Simulation summary

DFT-PBE gives graphite (C) [P6_3/mmc] (remark: it relaxed far from the starting structure) a volume of 11.5 Å³ per atom. In experiments on it, the volume is 8.82 Å³/atom (diffraction). r2SCAN+D4 predicts that In4Te3 [Pnnm] has a volume of 32.5 Å³ per atom. In the lab, it shows a volume of 31.62 Å³/atom (diffraction). MS2 predicts that SnF4 [I4/mmm] has a volume of 13.7 Å³ per atom. In the lab, SnF4 (I4/mmm) shows a volume of 13.01 Å³/atom (diffraction). DFT (LDA) predicts that NU [Fm-3m] has a volume of 13.7 Å³ per atom. In experiments on it, the volume is 14.56 Å³/atom (diffraction). BLYP gives rhombohedral S [R-3] (remark: it relaxed far from the starting structure) a volume of 160.1 Å³ per atom. As measured, S (R-3) has a volume of 24.10 Å³/atom (diffraction). DFT-PBE predicts that Cd2EuP2 [P-3m1] has a volume of 23.3 Å³ per atom. AM05 predicts that szomolnokite (FeSO4·H2O) [C2/c] has a volume of 10.3 Å³ per atom. As measured, FeSO4·H2O (C2/c) has a volume of 10.10 Å³/atom (113 K, diffraction). r2SCAN+D3 predicts that ZrIrSn [P-62c] has a volume of 18.9 Å³ per atom. In the lab, ZrIrSn (P-62m) shows a volume of 18.88 Å³/atom (diffraction). OFR2 predicts that Yb [Fm-3m] has a volume of 33.2 Å³ per atom. In experiments on Yb (P63/mmc), the volume is 41.63 Å³/atom (diffraction). r2SCAN0 predicts that PrPt [Pnma] has a volume of 24.5 Å³ per atom. HSE06+D3 gives Zn3As2 [P42/nmc] a volume of 19.7 Å³ per atom. As measured, it has a volume of 20.33 Å³/atom (diffraction). rVV10 predicts that Ba2YCu4O8 [Cmmm] has a volume of 13.9 Å³ per atom. As measured, it has a volume of 13.49 Å³/atom (295 K, diffraction). HSEsol gives SrCu2O2 [I41/amd] a volume of 14.2 Å³ per atom. r2SCAN+U predicts that green phase BaCuDy2O5 has a volume of 13.6 Å³ per atom. When BaCuDy2O5 (Pnma) is measured, the volume is 13.81 Å³/atom (diffraction). DFT-PBE predicts that 1T-Se2V [P-3m1] has a volume of 22.7 Å³ per atom. DFT-PBEsol predicts that foordite Nb2O6Sn has a volume of 12.9 Å³ per atom. In experiments on Nb2O6Sn (C2/c), the volume is 12.87 Å³/atom (diffraction). r2SCAN+D4 gives CuRbSe3Zr [Cmcm] a volume of 25.2 Å³ per atom. DFT-HSE06 predicts that tetragonal BMn2 [I4/mcm] has a volume of 11.3 Å³ per atom. Measurements on BMn2 (I4/mcm) find a volume of 9.29 Å³/atom (diffraction). DFT-PBE gives antifluorite K2Se a volume of 38.7 Å³ per atom. When it is measured, the volume is 37.69 Å³/atom (diffraction). PBE+D3 gives PbF2 [Fm-3m] a volume of 17.7 Å³ per atom. Experiment gives it a volume of 17.38 Å³/atom (diffraction). DFT-r2SCAN gives BKO2 [R-3c] a volume of 14.2 Å³ per atom. Experiment gives it a volume of 14.37 Å³/atom (diffraction). r2SCAN0 predicts that CoGa2O4 [Imma] has a volume of 10.0 Å³ per atom. vdW-DF2 predicts that Hg2O4S [P2/c] has a volume of 18.6 Å³ per atom. As measured, it has a volume of 16.61 Å³/atom (diffraction). optB86b-vdW gives orthorhombic O3SrZr [Pnma] a volume of 13.9 Å³ per atom. In experiments on it, the volume is 13.79 Å³/atom (diffraction).